Calculated properties

PbSiGe2 (space group P-4m2, no. 115), ordered, space group P222 by PET-OMAD-S (machine-learned potential) -> configurational energy (P-4m2 ordering taken as zero) -0.254 meV/atom
BaSrTi2O6 (BST 50/50) (space group P4/mmm, no. 123), (100) in-plane biaxial strain of -2.4% by PBE (remark: doubtful) -> orientationally averaged effective hole mass (harmonic average) 1.162 m_0
rutile germanium oxide, uniaxial strain ε = +0.8% along [100] by PBEsol -> length of lattice vector c 2.883 Å, volumetric mass density 6.127 g/cm3, average nearest-neighbor distance 1.885 Å, shortest Ge–neighbor distance in the first coordination shell 1.885 Å, maximum first-shell Ge–neighbour separation r_max 1.922 Å, average transverse strain -0.262 % [expt.: unstrained GeO2 (rutile type, P42/mnm): a = 4.397, c = 2.862 Å; unstrained GeO2 (tetragonal, P42/mnm): density 6.3 g/cm³]
TiSSe, 2D sheet, +1% equibiaxial in-plane strain by GFN1-xTB (tight binding) -> lowest zone-centre optic mode frequency (negative when imaginary) 157.5 cm⁻¹
MnO2 (manganese(IV) oxide) (space group P4_2nm, no. 102), under uniaxial strain of +1% in the [110] direction, other dimensions fixed by PBE0 -> largest atomic spin magnetic moment 2.546 μB [expt.: unstrained MnO2 (rutile, P42/mnm): ordered moment 2.34 μB (for Mn, neutron scattering)]
W2Nb2STe7 (space group Cm, no. 8) by rev-vdW-DF2 -> volumetric mass density 8.133 g/cm3, average nearest-neighbor distance 2.675 Å, lattice parameter along the a axis 28.23 Å, b lattice parameter 3.556 Å, length of lattice vector c 6.162 Å, β angle of the conventional unit cell 102.5 degrees
PtZrSnSe6, sheet by WC -> E_vac − E_CBM 4.98 eV
D022 tantalum trialuminide, uniaxial strain ε = -1% along [001] by EAM (force field) -> mean atomic volume 16.8 Å³/atom [expt.: unstrained TaAl3 (I4/mmm): volume 15.75 Å³/atom (293 K, diffraction)]
GaS (gallium monosulfide), 2D sheet by PBE -> lattice parameter along the a axis 3.624 Å, average nearest-neighbor distance 2.358 Å, thickness between the outermost atoms 4.645 Å, shortest S–neighbor distance in the first coordination shell 2.358 Å, maximum first-shell S–neighbour separation r_max 2.358 Å
MnFe4Co3 (space group Cmm2), +1.5% biaxial strain in the (001) plane, other dimensions held by PBE (remark: doubtful) -> energy relative to the unstrained structure 6.546 meV/atom
KMgCO3F (space group P-6m2, no. 187) by r2SCAN -> volumetric mass density 2.724 g/cm3, average nearest-neighbor distance 1.674 Å, lattice parameter along the a axis 4.995 Å, length of lattice vector c 4.017 Å, mean Mg-site bond distance (CN = 2) 2.008 Å
indium gallium aluminum oxide In2GaAlO6 (space group R3, no. 146) by WC (remark: doubtful: it includes the strain energy of another functional's geometry) -> E_form -2.03 eV per atom
rhombohedral LN (space group R3c, no. 161), uniaxial strain ε = +2% along [11-20] by HSE06@PBE -> computed energy gap 5.36 eV [expt.: unstrained LiNbO3 (R3c): band gap 4.0 eV (approximate)]
chromium iron germanide CrFeGe (space group P-62m, no. 189) by r2SCAN -> net magnetic moment μ 1.59 Bohr magnetons per atom
SnGeSb2Te5 (space group P1), P1 order with 56% unlike pairs by SevenNet-l3i5 (machine-learned potential) -> mean atomic volume 33.4 Å³/atom
Si3Ge (space group P-4m2, no. 115) by MACE-MPA-0 (machine-learned potential) -> bulk modulus B_0 80 GPa
lithium lanthanum ruthenium oxide LiLaRu2O6 (space group Imm2, no. 44) by r2SCAN -> DOS near E_F (about ±0.2 eV) 0.328 states/eV per atom, spin polarization near the Fermi level -99.81 %, largest atomic spin magnetic moment 1.431 μB
Ti2SiGe3 (space group C222), +2% biaxial strain in the (001) plane by MACE-MPA-0 (machine-learned potential) -> mean atomic volume 16.0 Å³/atom
hcp copper, (11-20) in-plane biaxial strain of +2.4% by WC -> mean atomic volume 11.8 Å³/atom [expt.: unstrained Cu (Fm-3m): volume 11.81 Å³/atom (diffraction)]
SbNbO4 (space group Cmmm), at 4 GPa by LDA -> lowest zone-centre optic mode frequency (negative when imaginary) -192.3 cm⁻¹
HoBi (space group Fm-3m) by PBEsol -> mean atomic volume 31.0 Å³/atom [expt.: volume 30.20 Å³/atom (diffraction)]
lanthanum lutetium scandium oxide LaLuSc2O6 (space group R32, no. 155), lattice parameters set to LaLuIn2O6 values by PBEsol -> orientationally averaged effective hole mass (harmonic average) 0.813 m_0
Ti4Cr2CN (space group P-3m1, no. 164) by PBEsol -> computed energy gap 0.00 eV
SrCuZnGe2 (space group I-4m2), -0.75% biaxial strain in the (001) plane by r2SCAN+rVV10 -> DOS near E_F (about ±0.2 eV) 0.203 states/eV per atom
Rb2SbBr6 (rubidium hexabromoantimonate(IV)) (space group Fm-3m, no. 225), (001) in-plane biaxial strain of -2% by MACE-MPA-0 (machine-learned potential) -> mean atomic volume 36.7 Å³/atom [expt.: unstrained Rb2SbBr6 (I41/amd): volume 34.54 Å³/atom (diffraction)]
monoclinic HfO2 (space group P21/c) by HSE06@PBE -> computed direct band gap 5.977 eV [expt.: smallest direct gap 5.61 eV (monoclinic, powder, 300 K, diffuse reflectance)]
ZrSi2CGe2 (space group P3m1) by PET-OMAD-S (machine-learned potential) -> lowest zone-centre optic mode frequency (negative when imaginary) -32.75 cm⁻¹
CsCl-type TiFe by PBEsol -> mean atomic volume 12.4 Å³/atom [expt.: volume 13.18 Å³/atom (diffraction)]
MnFePtNi9 intermetallic (space group P4mm, no. 99), (110) in-plane biaxial strain of -2% by SevenNet-0 (machine-learned potential) -> mean atomic volume 11.2 Å³/atom
β-PbO2 (space group P42/mnm) by LDA -> lowest zone-centre optic mode frequency (negative when imaginary) -86.76 cm⁻¹
Y3Sc2AlN6 (space group Cm), +0.8% biaxial strain in the (100) plane by PBEsol -> computed energy gap 0.19 eV
indium scandium aluminum nitride InScAl2N4 (space group Pmm2, no. 25) by PBE0 -> computed energy gap 3.02 eV